Computed values

compound, symmetry, system, theory, remark, result, experiment
orthorhombic In8Bi4SeS3, C222, -, HISS, -, calculated electronic band gap 0.00 eV, -
cubic HfTiFeIr, F-43m, -, MACE-MPA-0 (machine-learned potential), -, lowest zone-centre optic mode frequency (negative when imaginary) 137.5 cm-1, -
tetragonal Ba4Ir3RhSb4F4, I-42m, -, r2SCAN meta-GGA, -, DOS within ~0.4 eV of EF 0.461 states/eV per atom; mixing energy relative to BaRhSbF and BaIrSbF in the P4/nmm structure -0.290 meV per atom, -
tetragonal Zr2Cu, -, -, DFT (PBEsol), -, average volume per atom 18.7 A^3/atom, volume 19.33 Å³/atom (diffraction)
trigonal Sc3Pd2Cu, P-3m1, -, r2SCAN meta-GGA, -, formation energy from the elements -0.72 eV/atom, -
tetragonal Ag2HgGeSe4, I-42m, "(100) surface plane, d_slab = 11.8 Å", optPBE-vdW, doubtful: it includes the strain energy of another functional's geometry, surface energy per unit area 0.44 J m⁻², -
tetragonal Sn2CdS3, I4/mmm, -, r2SCAN meta-GGA, -, unit-cell parameter a 4.076 Å; c-axis length 17.17 Å; calculated density 5.194 g/cm³; mean NN distance 2.645 Å; average distance d_avg from S to the 6 nearest atoms 2.876 Å, -
hexagonal MoNi3, P6_3/mmc, "neutral vacant Ni site, 24-atom simulation cell", DFT (PBEsol), -, DOS within ~0.4 eV of EF 1.074 states/eV per atom, -
tetragonal La8GeSe7, I4/mmm, "P replacing Se (site 2 of 2), 1-in-14 replacement", r2SCAN meta-GGA, -, DOS within ~0.4 eV of EF 0.505 states/eV per atom, -
Y2PtAs2, -, "(11-20) thin film, film thickness ~8 Å, plane indexed on the ordered lattice", HSE06 hybrid DFT, doubtful: this k-mesh is coarse for a metal, EA 3.58 eV, -
Mg2GeSiN4, Pmn21, -, HISS, -, calculated electronic band gap 4.95 eV, -
hexagonal BaPdO3, P6_3mc, "(11-20) surface plane, d_slab = 5.7 Å", HISS, -, calculated min. direct gap 4.230 eV, -
orthorhombic V4Pd, Fmmm, "(010) surface plane, d_slab = 6.4 Å", r²SCAN+D3(BJ)-ATM, -, electron work function 4.93 eV, -
trigonal In2AlNAs2, P3m1, "(11-20) surface plane, d_slab = 7.9 Å", SG4, -, EA 4.32 eV, -
triclinic Cu7GaAl4, P-1, -, DFT (PBEsol), -, B0 136 GPa, -
monoclinic ZnWO4, P2_1/c, "(001) surface plane, d_slab = 7.7 Å", DFT (PBEsol), -, ionization energy 7.11 eV, -
tetragonal Ti2RuNi2Al5, P4/mmm, -, r²SCAN+rVV10, -, calculated electronic band gap 0.00 eV, -
Sr4PbS5, I4/mmm, "(100) surface, 4.2 Å film", r²SCAN+rVV10, -, calculated min. direct gap 2.672 eV, -
trigonal HfZrSe2Te2, P3m1, "neutral vacant Hf site (next to 6 Te), pure-element reservoirs, 48-atom supercell", rVV10, "doubtful: the cell, or its vacuum, may be too small for this result", defect formation energy 3.90 eV, -
hexagonal ordered InTe0.5Se0.5, P6_3mc, "two-dimensional crystal, 2-layer-thick film", vdW-DF2, doubtful: the gap is so narrow that the bands may be inverted, electron effective mass m* 0.13 m0, -
V3Co, Pm-3n, "As substituting for Co, 1 in 8", BEEF-vdW, "doubtful: the average over energy may be far from the value at the Fermi level itself, and can even change the other way", DOS within ~0.4 eV of EF 1.119 states/eV per atom, -
LaCrFeP2, I-4m2, "W substituting for Cr, 1 in 5", PBEsol+DMFT, -, largest long-lived d-shell local moment in the paramagnetic state 1.293 μ_B; largest instantaneous d-shell magnetic moment 2.301 μ_B, -
rhombohedral Ni3Si4, R-3m, "(10-11) surface plane, d_slab = 9.3 Å", DFT-LDA, -, DOS within ~0.2 eV of EF 0.426 states/eV per atom, -
cubic Fe2AlSi, Pm-3m, -, vdW-DF2, -, DOS within ~0.4 eV of EF 0.836 states/eV per atom, -